Benchmark for C4H8Br4STe (P-1)

### Volume
| source | value | notes |
|---|---|---|
| r²SCAN+rVV10 | 16.01 Å³/atom | calculated |
| experiment | 16.05 Å³/atom | 100 K, diffraction |